DFT results

TaWMo2 (space group Fm-3m), (110)-oriented surface, film thickness 9.0 Å; PBE (remark: doubtful); average DOS within approximately ±0.2 eV of the Fermi level: 0.701 states/eV per atom
GaBSb2 (space group R3m), Sn substituting for Sb (next to 3 B and 1 Ga), 1 in 14; r2SCAN (remark: doubtful: it includes the strain energy of another functional's geometry); ΔE_sub: 0.0 eV
krutaite (copper diselenide), (001)-oriented surface, film thickness 12.1 Å; r2SCAN (remark: doubtful: it includes the strain energy of another functional's geometry); surface formation energy: 0.2 J m⁻²
InGaNSb (space group P3m1); MACE-MPA-0 (machine-learned potential); heat of formation: 0.1 eV/atom
Ga4AlAs3PSb (space group Cm); PBEsol; direction-averaged hole mass mh (harmonic mean): 0.274 m_0; ΔE_mix vs. Cm Ga4AlAs4Sb and Cm Ga4AlP4Sb: -1.437 meV atom⁻¹
CsI, (001) film, about 8 Å thick; HSE03; calculated lowest direct band-gap energy E_dir: 4.703 eV
PtAs2 (space group C2/m); PBEsol; average DOS within approximately ±0.2 eV of the Fermi level: 0.347 states/eV per atom
In2GaAlP4 (space group Cm), (010)-oriented surface, film thickness 4.0 Å; r2SCAN; surface formation energy: 0.7 J m⁻²
copper; revPBE; average volume per atom: 12 Å³ per atom [experiment: volume 11.60 Å³/atom (diffraction)]
Pb3ZrTi2O9 (space group P4mm), neutral Ti vacancy (site 1 of 2), 30-atom cell; LDA; average outward displacement of the defect's nearest neighbors: 0.121 Å; maximum host-atom displacement: 0.317 Å
InAlN2 (space group Pna21), (100)-oriented surface, film thickness 5.8 Å; PBE+D3(BJ) (remark: doubtful: it includes the strain energy of another functional's geometry); surface formation energy: 1.9 J m⁻²
wurtzite indium antimonide, (11-20)-oriented surface, film thickness 9.2 Å; PBEsol; surface formation energy: 0.4 J m⁻²
Te2GeO6 (space group P21/c), (010) surface, 10.3 Å film; PBEsol; average nearest-neighbor distance ⟨dNN⟩: 1.896 Å; film thickness t from the outermost nuclear positions: 9.077 Å; minimum interatomic distance: 1.805 Å
Ga2PAs (space group P3m1), (11-20) surface, 7.8 Å film; PBEsol; average nearest-neighbor distance ⟨dNN⟩: 2.348 Å; film thickness t from the outermost nuclear positions: 6.500 Å; minimum interatomic distance: 2.299 Å
Ga2TeSe (space group P63mc), ultrathin sheet, 3L; HSE06@PBE; calculated bandgap: 1.2 eV [experiment: GaTe0.5Se0.5 (alloy, monoclinic, C2/m): band gap 1.8 eV (nanostructure, photoluminescence)]
Na3LiS4 (space group P-6m2), (11-20) surface, 6.5 Å film; PBE+D3(BJ) (remark: doubtful: it includes the strain energy of another functional's geometry); surface formation energy: 0.6 J m⁻²
wurtzite zinc sulfide (space group P63mc), (11-20)-oriented surface, film thickness 7.6 Å; PBEsol+D3(BJ); conduction band minimum below the vacuum level: 3.5 eV [experiment: ZnS (phase not stated): electron affinity 3.9 eV (300 K)]
tungsten diselenide, ultrathin sheet; PBE; ionization potential: 5.0 eV
magnesium silicide (space group Fm-3m), (111)-oriented surface, film thickness 11.0 Å; PBEsol; ionization potential: 3.4 eV
α-tin, (110)-oriented surface, H-terminated 7.0 Å slab; PBE; calculated bandgap: 0.7 eV [experiment: bulk Sn (Fd-3m): band gap 0 eV (at an unstated temperature)]
Ba2TeS (space group P4/mmm); LDA; average volume per atom: 36 Å³ per atom
BVS4 (space group I-4); PBE (remark: doubtful); direction-averaged hole mass mh (harmonic mean): 1.236 m_0
GeSiO4 (space group P-421m), (100)-oriented surface, film thickness 8.7 Å; HSE06@PBE; ionization potential: 9.8 eV
PtPdTe4 (space group P21/c), neutral Te vacancy (next to 1 Pd, 2 Pt and 1 Te), 24-atom cell, from the pure elements; SevenNet-0 (machine-learned potential) (remark: doubtful: it includes the strain energy of another functional's geometry); ΔEf: 0.6 eV